At the PET-OMAD-S (machine-learned potential) level, monoclinic AlInN4Sc2 in P2/m, no. 10 (+2.4% [100] uniaxial strain) shows a strain-induced change in total energy of 5.419 meV atom⁻¹ and a σ (uniaxial, tension positive) of 6.524 GPa. At the WC level, hexagonal Zn2Zr in P63/mmc, no. 194 shows an electronic density of states near the Fermi level (within about 0.2 eV) of 0.317 states/eV per atom. At the HSE06 level, rhombohedral CaINSr in R-3m, no. 166 shows an a-axis length of 3.896 Å, a c-axis lattice parameter of 45.24 Å, a density of 4.499 g cm⁻³ and an average nearest-neighbour interatomic distance of 2.767 Å. At the MACE-MPA-0 (machine-learned potential) level, PtNiCoAl3 in P4mm shows a Hill-averaged shear modulus GH of 61.33 GPa, a Young's modulus (Voigt–Reuss–Hill average) of 165.9 GPa, a C11 of 244.3 GPa, a C12 of 149.6 GPa, a C13 of 173.7 GPa and a C33 of 207.5 GPa. According to RS-DDH+SOC, monoclinic NaRbS2Zn in C2/c, no. 15 (shear strain of +3.6% between the [010] and [100] directions) has a calculated minimum vertical band gap of 4.200 eV. According to HSE06, monoclinic CN2Nb4Ta2 in C2, no. 5 has a calculated energy band gap of 0.00 eV. At the r2SCAN level, VB4 in Immm shows a lowest zone-centre optic mode frequency (negative when imaginary) of 406.1 cm^-1. According to CAM-B3LYP, tetragonal CdHg2S4Zn in I-4, no. 82 has a bulk modulus B of 66 GPa. At the PET-OMat-S (machine-learned potential) level, tetragonal GaIn2Zr3 in P4/mmm, no. 123 shows a lowest zone-centre optic mode frequency (negative when imaginary) of 70.12 cm^-1. According to r2SCAN, orthorhombic As4Ca2Cs3RbSr2 in Fmm2, no. 42 has an εs of 12.6. At the WC level, monoclinic SSeTe2Zn4 in Cm, no. 8 shows a calculated energy band gap of 0.30 eV. At the PET-OMAD-S (machine-learned potential) level, LuNaSSe in R-3m (remark: without LO-TO splitting) shows a highest optical phonon frequency at Γ of 247 cm^-1. According to HSE06, rhombohedral As2PdPt2 in R-3m, no. 166 (lattice parameters set to PdPt2Sb2 values) (remark: without LO-TO splitting) has a highest optical phonon frequency at Γ of 179 cm^-1. At the PBEsol level, rhombohedral Ge4Se4SnTe in R3m, no. 160 (biaxially strained by -0.75% in the (0001) plane) shows a cell volume per atom of 23.4 Å3/atom. According to PBEsol+SOC, tetragonal Al2Co3V in P4/mmm, no. 123 has an electronic density of states near the Fermi level (within about 0.2 eV) of 0.755 states/eV per atom, a maximum local spin moment of 0.666 Bohr magnetons and a maximum absolute local orbital moment of 0.019 Bohr magnetons. In experiments on unstrained AlN (P63mc), the volume is 10.43 Å³/atom (diffraction). At the r2SCAN level, cubic AlN in F-43m, no. 216 (biaxially strained by -1% in the (001) plane) shows a cell volume per atom of 10.3 Å3/atom. According to HISS, rhombohedral Hg2MgTe4Zn in R3m, no. 160 has a calculated energy band gap of 1.26 eV. At the r2SCAN+D3(BJ) level, Y3BiS4Se2 in Pm shows a formation energy per atom of -1.86 eV atom⁻¹. According to PBEsol, Zr4NiPd in I422 has an electronic density of states near the Fermi level (within about 0.2 eV) of 1.111 states/eV per atom, a Hill-averaged shear modulus GH of 22.02 GPa, a Young's modulus (Voigt–Reuss–Hill average) of 62.60 GPa, a C11 of 178.8 GPa, a C12 of 134.0 GPa and a C13 of 96.15 GPa. According to LDA, orthorhombic ordered Ba0.5Sr0.5Al2 in Imm2, no. 44 has a calculated energy band gap of 0.00 eV. At the PET-OMat-S+D3(BJ) (machine-learned potential) level, orthorhombic Cl2O2S in Fdd2, no. 43 (at 6 GPa) shows a lowest zone-centre optic mode frequency (negative when imaginary) of -62.74 cm^-1. According to MACE-MPA-0+D3(BJ) (machine-learned potential), trigonal InO6ScW in P-31c, no. 163 has a C44 of 71.07 GPa, a Poisson's ratio from the Hill-averaged bulk and shear moduli of 0.302, a longitudinal sound speed in the polycrystalline material of 6.161 km s⁻¹, a polycrystalline transverse sound velocity of 3.283 km s⁻¹ and a Debye temperature from elastic constants of 474.0 K. According to SCAN, trigonal Cu2Ge2MgSr in P-3m1, no. 164 (lattice parameters set to SrMgZn2Ge2 values) has an electronic density of states near the Fermi level (within about 0.2 eV) of 0.451 states/eV per atom. According to PBEsol, orthorhombic AlV2 in Cmcm, no. 63 ((010) biaxial strain, ε∥ = +3%, ε⊥ = 0) (remark: without LO-TO splitting) has a highest optical phonon frequency at Γ of 356 cm^-1. According to LAK, rhombohedral ordered Cd0.8Zn0.2Se in R-3m, no. 166 has a calculated energy band gap of 0.19 eV. When unstrained O3V2 (R-3c) is measured, the ordered moment is 1.2 μB (for V). According to r2SCAN, corundum-type O3V2 in R-3c, no. 167 (+1.6% [0001] uniaxial strain) has an electronic density of states near the Fermi level (within about 0.2 eV) of 0.489 states/eV per atom, a maximum local spin moment of 1.660 Bohr magnetons, a strain-induced change in total energy of 1.732 meV atom⁻¹ and a σ (uniaxial, tension positive) of 3.746 GPa. Measurements on RhTi (P4/mmm) find a volume of 14.60 Å³/atom (diffraction). At the MACE-MPA-0 (machine-learned potential) level, CsCl-type RhTi shows a cell volume per atom of 15.0 Å3/atom. At the HSE06 level, L12 Cu3Pd in Pm-3m, no. 221 (at 3 GPa) (remark: without LO-TO splitting) shows a highest optical phonon frequency at Γ of 238 cm^-1. At the WC level, BaNi3 in R-3m (+1% uniaxial strain along [0001]) shows an electronic density of states near the Fermi level (within about 0.2 eV) of 0.974 states/eV per atom and a Fermi-surface average of vF of 2.674 10⁵ m/s. At the r2SCAN level, tetragonal In2S2Se in I41md, no. 109 shows an εs of 7.5. At the MS-PBEl level, Ga2STe2 in I41md shows a hole effective mass (harmonic mean over directions) of 0.289 m0. At the HSE06 level, tetragonal Ag3PS4 in I-42m, no. 121 shows a lowest zone-centre optic mode frequency (negative when imaginary) of 16.53 cm^-1.